DFT results

Formula & Symmetry & expt. & Theory & Volume per atom [A^3/atom] \\
\hline
CsCl-type LaZn & Pm-3m & volume = 26.37 Å³/atom (diffraction) & DFT (r2SCAN) & 26.4 \\
Th6CoCl15 & Im-3m, No. 229 & - & r2SCAN+rVV10 & 31.1 \\
CrPm6Si2S14 & P1, No. 1 & - & DFT (r2SCAN) & 22.0 \\
InAuPdNi & F-43m, No. 216 & - & DFT (r2SCAN) & 15.6 \\
Pt2Y4O & P21/m, No. 11 & - & DFT (r2SCAN) & 23.4 \\
InScY2 & P4/mmm, No. 123 & - & DFT (r2SCAN) & 27.1 \\
SnIn2Pt2RhY3 & Amm2, No. 38 & - & DFT (r2SCAN) & 21.4 \\
Ca2Ag5Au4 & Fmmm & - & DFT (r2SCAN) & 21.6 \\
Zn4Rh4Y3 & Immm, No. 71 & - & DFT (r2SCAN) & 18.0 \\
NbPd7 & I4/mmm & - & DFT (r2SCAN) & 15.1 \\
C7H7ClN2 & P-1, No. 2 & volume = 10.85 Å³/atom (298 K, diffraction) & r2SCAN+rVV10 & 10.2 \\
Ba3AuGa & C2/m & - & DFT (r2SCAN) & 42.7 \\
NaGeSe2 & P2/m, No. 10 & - & r2SCAN+rVV10 & 25.9 \\
ordered MgIn0.5Ga1.5 & C2/c, No. 15 & - & DFT (r2SCAN) & 19.8 \\
La4Sn2O & P21/m & - & DFT (r2SCAN) & 30.5 \\
Ba6Si2O & P21/c & - & DFT (r2SCAN) & 37.7 \\
MoLi7O6 & P1, No. 1 & - & r2SCAN+U & 9.0 \\
Nb5ZrBa3O12 & P4/nmm, No. 129 & - & DFT (r2SCAN) & 13.7 \\
ordered KBr0.5Cl0.5 & R-3m, No. 166 & - & r2SCAN+rVV10 & 32.6 \\
AlZnSr2 & P21/m, No. 11 & - & DFT (r2SCAN) & 32.4 \\
LaSc3(BO3)4 & C2/c & volume = 11.04 Å³/atom (diffraction) & DFT (r2SCAN) & 11.1 \\
TlSbBr6 & C2/c, No. 15 & - & r2SCAN+rVV10 & 33.4 \\
PtAgO2 & C2/m, No. 12 & - & DFT (r2SCAN) & 13.2 \\
PdYb2Ge6 & Cmce, No. 64 & volume = 19.70 Å³/atom (293 K, diffraction) & DFT (r2SCAN) & 20.0 \\
K2TaWO6 & Fm-3m & - & r2SCAN+U & 12.4 \\
Ir2Ca2Si2B & C2/m, No. 12 & - & DFT (r2SCAN) & 17.7 \\
Sr2Au9Bi & R-3m & - & DFT (r2SCAN) & 21.7 \\
Ba2PdGe & R3m & - & r2SCAN+rVV10 & 38.5 \\
Am3AlO5 & I4/mcm, No. 140 & - & DFT (r2SCAN) & 13.9 \\
NbBiSe2 & R-3m, No. 166 & - & DFT (r2SCAN) & 24.6 \\
NpCsSbO6 & Imma, No. 74 & - & DFT (r2SCAN) & 17.0 \\
CdHg2Th & Fm-3m, No. 225 & - & DFT (r2SCAN) & 24.5 \\